{"formula": "tetragonal CuLiO", "sg": "#139", "xc": "r2SCAN", "maximum directional lattice thermal conductivity at 300 K from the Boltzmann transport equation with r2SCAN [W/(m K)]": 8.16, "cutoff MFP giving half of the total lattice thermal conductivity at 300 K by the BTE with the r2SCAN meta-GGA [nm]": 45.8, "isotropic average of the lattice thermal conductivity tensor at 300 K without isotopic disorder (phonon Boltzmann equation, r2SCAN meta-GGA) [W/(m K)]": 7.72, "Γ_4ph/Γ_total of heat-carrying phonons at 300 K (r2SCAN, BTE) [%]": 16}
{"formula": "NaAuF4", "sg": "P4/mcc", "xc": "r2SCAN, of the electrons alone, at long wavelengths", "refractive index (RI)": 1.594, "Δn": 0.094}
{"formula": "KOCN", "sg": "P-3m1", "xc": "r2SCAN", "mean atomic volume [A^3/atom]": 20}
{"formula": "orthorhombic perovskite NbO3Rb", "xc": "HSE06", "calculated Eg (direct) [eV]": 4.66}
{"formula": "hexagonal NRe2", "sg": "#194", "xc": "r2SCAN", "magnetic moment per atom [μB/atom]": 0.0}
{"formula": "NaSb(PO4)2", "sg": "C2/m", "xc": "r2SCAN, of the electrons alone, at long wavelengths", "Δn": 0.076, "refractive index (RI)": 1.665}
{"formula": "KLuSe2", "sg": "R-3m", "xc": "HSE06", "magnetic moment per atom [μB/atom]": 0.0}
{"formula": "trigonal BiCaLu2Po2", "sg": "#164", "xc": "r2SCAN+rVV10", "volumetric mass density [g/cm^3]": 9.14, "decomposition energy (negative if stable) [meV atom⁻¹]": 16, "cohesive energy [eV per atom]": 4.31, "total DOS at the Fermi energy [per eV per atom]": 0.26}
{"formula": "tetragonal Bi2BrLiSr", "sg": "#129", "xc": "r2SCAN+rVV10", "width of the transparency window above the lowest plasmon [eV]": 0.00, "hyperbolic window width ΔE [eV]": 0.00, "chroma C*": 4, "L* colour parameter": 87, "CIELAB a*": -2, "CIELAB b*": 3}
{"formula": "cubic OPb", "sg": "#198", "xc": "r2SCAN", "volumetric mass density [g/cm^3]": 9.37, "decomposition energy (negative if stable) [meV atom⁻¹]": 59, "experimental value": "OPb (phase not stated): density = 9.5 g/cm³ (293 K)"}
{"formula": "NbRh3", "sg": "Pm-3m", "xc": "PBEsol", "bulk resistivity at room temperature [micro-ohm cm]": 8}
{"formula": "tetragonal Ga4PdPt", "sg": "#123", "xc": "r2SCAN, for the best-conducting or the mean polarisation", "energy of the first plasmon for the polarisation of highest conductivity or averaged over polarisations [eV]": 14.80}
{"formula": "trigonal IMnO6Tl", "sg": "#149", "xc": "r2SCAN+U", "CBM effective mass [m₀]": 5.12}
{"formula": "monoclinic AgBiI4O12", "sg": "#9", "xc": "rev-vdW-DF2", "mean atomic volume [A^3/atom]": 16}
{"formula": "orthorhombic In2MoNbS4", "sg": "#25", "xc": "rev-vdW-DF2", "volumetric mass density [g/cm^3]": 5.49, "total DOS at the Fermi energy [per eV per atom]": 0.14}
{"formula": "tetragonal As3Lu3Sr2", "sg": "#139", "xc": "r2SCAN+rVV10", "magnetic moment per atom [μB/atom]": 0.1}
{"formula": "monoclinic S2SbTl", "sg": "#8", "xc": "HSE06", "mean atomic volume [A^3/atom]": 27, "experimental value": "S2SbTl (P-1): volume = 26.66 Å³/atom (diffraction)"}
{"formula": "hexagonal BaH3NaPd", "sg": "#194", "xc": "r2SCAN with independent particles and r2SCAN's gap, where absorption reaches 1 per μm", "remark": "by direct transitions alone, 0.51 eV above the indirect gap", "threshold energy hν for an absorption coefficient of 1 per micron [eV]": 2.35}
{"formula": "monoclinic F2IKO2", "sg": "#4", "xc": "r2SCAN+rVV10", "magnetic moment per atom [μB/atom]": 0.0}
{"formula": "orthorhombic Hf3HgN", "sg": "#63", "xc": "r2SCAN+rVV10", "volumetric mass density [g/cm^3]": 14.48, "decomposition energy (negative if stable) [meV atom⁻¹]": -42, "cohesive energy [eV per atom]": 6.10, "total DOS at the Fermi energy [per eV per atom]": 0.50}
{"formula": "KGeP", "sg": "R3m", "xc": "r2SCAN+rVV10", "mean atomic volume [A^3/atom]": 25}
{"formula": "monoclinic Br2Te2Th", "sg": "#12", "xc": "r2SCAN+rVV10", "splitting between the top two valence bands at the VBM [eV]": 0.78, "minimum CB to CB+1 separation ΔE_min around the CBM [eV]": 1.03, "minimum energy spacing between the highest and second-highest valence bands near the band edge [eV]": 0.66, "average effective mass of the heavier carrier [m₀]": 0.68, "contrast in directionality between electrons and holes": 10.6}
{"formula": "monoclinic Br2Li3N3", "sg": "#12", "xc": "r2SCAN, of the electrons alone", "refractive index (RI)": 1.740, "Δn": 0.225}
{"formula": "tetragonal Ag2KPS4", "sg": "#121", "xc": "r2SCAN", "ε_elec from r2SCAN": 5.47}
{"formula": "La4PtZn", "sg": "Pmn21", "xc": "r2SCAN", "lowest principal value of ρe-ph at 300 K from the r2SCAN functional [micro-ohm cm]": 173.05, "resistivity ratio of the least conductive to the most conductive direction at the r2SCAN level": 1.76, "phonon-limited resistivity at 77 K from the Ziman formula (r2SCAN) [micro-ohm cm]": 49.98, "r2SCAN relative temperature coefficient of the electron-phonon resistivity, d(ln ρ)/dT, at 300 K [% per K]": 0.338, "Drude mean free time of electrons at 300 K from the r2SCAN functional [fs]": 3.7, "r2SCAN plasma frequency [eV]": 2.49}
{"formula": "tetragonal AuC4N4Tl", "sg": "#88", "xc": "r2SCAN", "mean atomic volume [A^3/atom]": 19}
{"formula": "monoclinic Br2FGeK", "sg": "#11", "xc": "r2SCAN+rVV10", "magnetic moment per atom [μB/atom]": 0.0}
{"formula": "orthorhombic F6I2W", "sg": "#65", "xc": "r2SCAN", "width of the transparency window above the lowest plasmon [eV]": 2.15, "hyperbolic window width ΔE [eV]": 3.36, "chroma C*": 2, "L* colour parameter": 65, "CIELAB a*": 1, "CIELAB b*": 1}
{"formula": "monoclinic HK2NbO4", "sg": "#4", "xc": "r2SCAN", "mean atomic volume [A^3/atom]": 13}
{"formula": "L12 Pd3Ti", "xc": "r2SCAN", "lowest principal value of ρe-ph at 300 K from the r2SCAN functional [micro-ohm cm]": 12.84, "resistivity ratio of the least conductive to the most conductive direction at the r2SCAN level": 1, "phonon-limited resistivity at 77 K from the Ziman formula (r2SCAN) [micro-ohm cm]": 1.78, "r2SCAN relative temperature coefficient of the electron-phonon resistivity, d(ln ρ)/dT, at 300 K [% per K]": 0.37, "Drude mean free time of electrons at 300 K from the r2SCAN functional [fs]": 53.1, "r2SCAN plasma frequency [eV]": 2.68}
{"formula": "MoMn2B4", "sg": "Immm", "xc": "r2SCAN", "magnetic moment per atom [μB/atom]": 0.6}
{"formula": "cubic ZnZr", "sg": "#221", "xc": "r2SCAN", "formation enthalpy [eV per atom]": -0.3}